Computed values

PET-MAD-S 1.6 (machine-learned potential) predicts that As5Ta3 [Pmmm, No. 47] (at a pressure of 12 GPa) has a mean atomic volume of 16 A^3/atom. When unstrained SiC (27R, R3m) is measured, a = 3.079, c = 67.996 Å and the density is 3.21 g/cm³. GGA-PBEsol gives 27R-silicon carbide (+1% strain applied along the [1-100] axis) a cell length a of 3.102 Å, a lattice constant c of 67.98 Å, a ρ of 3.194 g/cc, an avg. NN distance r_NN of 1.889 Å, a shortest center-to-vertex distance in the C coordination polyhedron of 1.888 Å and a longest center-to-vertex distance in the C coordination polyhedron of 1.897 Å. GGA-PBEsol gives BaHSiTl [P3m1, No. 156] a mean atomic volume of 23 A^3/atom. When Co2Ge2Sm (I4/mmm) is measured, a = 4.008, c = 10.14 Å (single crystal, 295 K, single-crystal X-ray diffraction). GGA-PBEsol predicts that Co2Ge2Sm [I4/mmm, No. 139] has a cell length a of 3.934 Å, a lattice constant c of 10.25 Å, a ρ of 8.654 g/cc, an avg. NN distance r_NN of 2.467 Å, a shortest center-to-vertex distance in the Co coordination polyhedron of 2.311 Å and a longest center-to-vertex distance in the Co coordination polyhedron of 2.311 Å.